Within PBEsol, CdZnTiSe4 (space group I-4) (+1.5% biaxial strain in the (001) plane) is found to have a lattice constant a of 5.651 Å, a c lattice constant of 11.15 Å, a mass density of 5.050 g/cm³, a mean NN distance of 2.445 Å, a minimum first-shell distance around Se of 2.402 Å and a distance from selenium to the furthest atom in its first coordination sphere of 2.637 Å.
Within LDA, Al3NP2 (space group P3m1) (ε_biax = +1.5% in the (0001) plane) is found to have a strain energy per atom of 4.676 meV atom⁻¹ and an average in-plane normal stress (+ tensile, − compressive) of 2.990 GPa.
La-123 (La-123) (ε_biax = +3% in the (001) plane) was studied in PBEsol (remark: doubtful), where its DOS within ~0.4 eV of E_F equals 0.413 states/eV per atom and its strain energy per atom equals 18.64 meV atom⁻¹.
Within AM05, NaFeO2 (sodium ferrite) (space group C2/m) (ε_biax = +2% in the (001) plane) is found to have a largest single-site spin moment (m_max) of 3.636 μB, a strain energy per atom of 7.451 meV atom⁻¹ and an average in-plane normal stress (+ tensile, − compressive) of 5.391 GPa. As measured, unstrained NaFeO2 (β, Pna21) has an ordered moment of 4.2 μB (for Fe, 290 K).
Within PW91, tetragonal perovskite SRO (space group I4/mcm) (ε_biax = -2.4% in the (001) plane) is found to have a magnetic moment per atom of 0.34 μB/atom. Measurements on unstrained SrRuO3 (orthorhombic distorted perovskite (GdFeO3 type), Pnma) find a saturation moment per atom of 0.28 μB (high-field magnetization).
Within LDA, the lithium tantalum niobium oxide Li2TaNbO6 (space group R3) is found to have a CBM effective mass of 1.20 m₀.
Within r2SCAN, Ta5NbRu6 intermetallic (space group C2/m) (P = 6 GPa) is found to have a lattice constant a of 12.86 Å, a b of 4.284 Å, a c lattice constant of 7.999 Å, a mass density of 14.32 g/cm³, a mean NN distance of 2.686 Å and a minimum first-shell distance around Ru of 2.642 Å.
SrPbO3 (strontium plumbate) (space group Pm-3m) was studied in PBEsol, where its polycrystalline longitudinal sound velocity equals 5.263 km s⁻¹, its transverse wave speed c_T in a polycrystalline solid equals 2.911 km s⁻¹ and its elastic Debye temperature θ_D equals 391.1 K.